With SCAN+rVV10, we obtain for ordered Hg₀.₅Zn₀.₅Se in I-42d a volume of 25 Å³/atom.
Calculations on Pb₂HfTiO₆ in Imm2 with RS-DDH+SOC yield a calculated band gap of 2.8 eV.
When SrO (Fm-3m) is measured, the volume is 17.18 Å³/atom (diffraction). With LDA, we obtain for rock-salt SrO in Fm-3m a volume of 16 Å³/atom.
With HISS, we obtain for BaSrSeTe in R3m a calculated smallest direct gap of 3.259 eV.
Calculations on HfSn3Zr4P2 in Fmmm with HSE06 yield a density of states within about 0.2 eV of the Fermi level of 0.631 states/eV per atom.
Experiment gives InN (F-43m) a highest zone-centre phonon of 457 cm⁻¹ (film, Raman scattering). Calculations on rock-salt InN in Fm-3m (+6.75% shear strain between [110] and [001]) with PBEsol (remark: without LO-TO splitting) yield a highest zone-center phonon frequency of 274 cm-1.
Calculations on Si5C4Ge in I-4 with r2SCAN+rVV10 yield a calculated smallest direct gap of 1.325 eV.
With r2SCAN-L, we obtain for TaNbCo₄B₄ in Cmmm a density of states within about 0.4 eV of the Fermi level of 0.596 states/eV per atom.
With r2SCAN, we obtain for TiNi3Zn2 in P4/mmm a resistivity from phonons at 300 K (in the basal plane) of 16.83 μΩ cm, a resistivity from phonons at 300 K (along c) of 13.17 μΩ cm, an electron-phonon coupling constant λ of 0.288 and an electrons' mean free path at 300 K of 8.968 nm.
Calculations on D019 WIr₃ with mBEEF (remark: doubtful) yield a density of states within about 0.2 eV of the Fermi level of 0.565 states/eV per atom.
With PBEsol, we obtain for Y₂InGaN₄ in Amm2 a lowest optical phonon at the zone centre (negative if imaginary) of 66.64 cm⁻¹.
Calculations on Cs in R-3m with HSE06 yield a density of states within about 0.2 eV of the Fermi level of 1.065 states/eV per atom and a mean Fermi velocity of 6.439 10⁵ m/s.
Calculations on Ti2Si3C5 in R3m with PET-OMAD-S (machine-learned potential) (remark: without LO-TO splitting) yield a highest zone-center phonon frequency of 828 cm-1.
With r2SCAN, we obtain for BaSrCoNiO₆ in F-43m a density of states within about 0.2 eV of the Fermi level of 0.483 states/eV per atom, a spin polarisation near the Fermi level of -47.75 % and a largest spin moment on one atom of 2.474 μB.
Calculations on SOCl₂ in P2₁/m (at 4 GPa) with optB88-vdW (remark: doubtful: it relaxed to a cell whose proportions differ from the given one's by over 8%; without LO-TO splitting) yield a highest zone-center phonon frequency of 1155 cm-1.
With HSE06, we obtain for HfSiCSn in P3m1 a volume of 19 Å³/atom.
With PBEsol, we obtain for Pt3Al in I4/mcm a volume of 15 Å³/atom.
Measurements on GaSe (hexagonal, P63/mmc) at ambient pressure find a density of 5.03 g/cm³. Calculations on γ′-GaSe (at 1 GPa) with HSE06+D3 yield a lattice constant a of 3.748 Å, a lattice constant c of 23.82 Å, a density of 5.111 g/cm³, a mean distance to the nearest neighbour of 2.441 Å, a shortest distance from Ga to its first shell of neighbours of 2.432 Å and a longest distance from Ga to its first shell of neighbours of 2.451 Å.
Calculations on TiTa2Mo3 in P4/mmm with PBEsol+DMFT yield a largest lasting moment of a d shell in the paramagnet of 0.149 μB, a largest instantaneous moment of a d shell of 1.763 μB and a mass enhancement of the quasiparticles of 1.108.
Calculations on Y₃AsS₂ in P-3m1 (on the lattice of Sc3AsS2) with BEEF-vdW yield a calculated band gap of 0.0 eV.
Calculations on Ac2AsH2Br in P-3m1 with PBEsol yield a highest zone-centre vibration of the computed cell of 991.1 cm⁻¹.
Experiment gives CaMoO4 (I41/a) a volume of 12.99 Å³/atom (298 K, diffraction). Calculations on powellite (CaMoO₄) with vdW-DF3-opt2 yield a volume of 13 Å³/atom.
With rev-vdW-DF2, we obtain for Zr₃TaV₄Ge₄ in I4mm a calculated band gap of 0.0 eV.
Calculations on AlIn₂GaO₆ in P-6m2 (on the lattice of ScIn2GaO6) with r2SCAN yield a lowest optical phonon at the zone centre (negative if imaginary) of 85.63 cm⁻¹.
Calculations on ordered Sc₀.₇₅Al₀.₂₅N in Pm-3m (-2.25% uniaxial strain along [001]) with PBEsol yield a calculated smallest direct gap of 0.147 eV.
Calculations on RbAlSe₂ in R-3m with PBEsol yield a hole mass (harmonic mean over directions) of 0.532 m_e, a shear modulus (Hill average) of 26.33 GPa, a Young's modulus (Hill average) of 66.43 GPa, an elastic constant C11 of 82.59 GPa and an elastic constant C12 of 32.73 GPa.
With LDA, we obtain for Cs₂KI₃ in P-3m1 a hole mass (harmonic mean over directions) of 1.070 m_e.
With GW (G0W0@r2SCAN), we obtain for YScGe2O7 in C2 a calculated smallest direct gap of 6.572 eV.
With DD-RSH-CAM+SOC, we obtain for Mg₂CdZn₂Se₅ in R3m (on the lattice of Mg2CdZn2S5) a calculated smallest direct gap of 3.189 eV.
With HSE06, we obtain for CdY₂SiO₆ in R-3 a calculated band gap of 5.2 eV.
With HSE06, we obtain for BaAlSnH in P3m1 a formation energy of -0.6 eV/atom.
With HSE06, we obtain for MgTlAlSeTe₃ in P1 (remark: without LO-TO splitting) a highest zone-center phonon frequency of 341 cm-1.